NbRuS4 in P21/c, at a pressure of 5 GPa / PBE / volume per atom 16.3 Å^3/atom
Ti4WC5 in R-3m, under biaxial strain of +1.6% in the (0001) plane / GFN1-xTB (tight binding) / volume per atom 9.7 Å^3/atom
SmPd2Ga2 in I4/mmm / PBE / volume per atom 19.6 Å^3/atom [experiment: volume = 18.52 Å³/atom (298 K, diffraction)]
Ti2P4S in P-6m2 / PBE / volume per atom 21.9 Å^3/atom
cubic BaSnO3 in Pm-3m / PBEsol / volume per atom 14.0 Å^3/atom [experiment: volume = 13.87 Å³/atom (diffraction)]
TiWO5 in Pmn21, +2.4% biaxial strain in the (001) plane / r2SCAN / volume per atom 13.6 Å^3/atom
Cu2Ga2SSe3 in P3m1 / PBE+D3(BJ) / volume per atom 20.8 Å^3/atom
SnS (tin monosulfide) in Pnma, under biaxial strain of +3% in the (100) plane / PBEsol / volume per atom 24.3 Å^3/atom [experiment: unstrained SnS (Pnma): volume = 24.31 Å³/atom (diffraction)]
CsNbF6 (cesium hexafluoroniobate) in R-3, -1.5% uniaxial deformation along [0001] / MACE-MPA-0 (machine-learned potential) (remark: doubtful) / volume per atom 20.9 Å^3/atom [experiment: unstrained CsNbF6 (R-3): volume = 18.22 Å³/atom (diffraction)]
Cd3Zn3Se2Te4 in P3m1 / PET-MAD-S 1.6 (machine-learned potential) / volume per atom 29.7 Å^3/atom
marcasite chromium diantimonide / PBEsol / volume per atom 21.4 Å^3/atom [experiment: volume = 22.59 Å³/atom (diffraction)]
Hf2TiNbN4 in Cmmm, under biaxial strain of +0.5% in the (001) plane / PBEsol / volume per atom 10.7 Å^3/atom
PtCu3Al6 in Pm, -1% uniaxial deformation along [001] / PET-MAD-S 1.6 (machine-learned potential) / volume per atom 14.9 Å^3/atom
enargite-type copper thiophosphate / PBEsol / volume per atom 16.8 Å^3/atom [experiment: volume = 17.52 Å³/atom (diffraction)]
HfCl4 (hafnium tetrachloride) in P2/c / PET-OMat-S+D3(BJ) (machine-learned potential) / volume per atom 27.4 Å^3/atom [experiment: volume = 27.35 Å³/atom (diffraction)]
WMo3 in P4/mmm / LAK / volume per atom 16.3 Å^3/atom
CdZnSi2O6 in R3 / PBEsol / volume per atom 9.8 Å^3/atom
1T-tin diselenide in P-3m1 / PET-OMAD-S+D3(BJ) (machine-learned potential) / volume per atom 23.3 Å^3/atom [experiment: volume = 25.73 Å³/atom (diffraction)]
Ti2HfCN2 in P3m1, under biaxial strain of +2.4% in the (0001) plane / RPBE / volume per atom 11.1 Å^3/atom
face-centered cubic tungsten / PBE / volume per atom 16.4 Å^3/atom [experiment: W (Im-3m): volume = 15.85 Å³/atom (298 K, diffraction)]
CdAs in Pbca / PBE / volume per atom 24.6 Å^3/atom
MoCoB in Pnma, under biaxial strain of +0.5% in the (010) plane / LAK / volume per atom 10.4 Å^3/atom [experiment: unstrained MoCoB (Pnma): volume = 10.39 Å³/atom (diffraction)]
bcc iron in Im-3m, under biaxial strain of +1.5% in the (111) plane / MEAM (force field) / volume per atom 12.0 Å^3/atom [experiment: unstrained Fe (Im-3m): volume = 11.78 Å³/atom (diffraction)]
MoSeTe in P63mc / rev-vdW-DF2 / volume per atom 22.9 Å^3/atom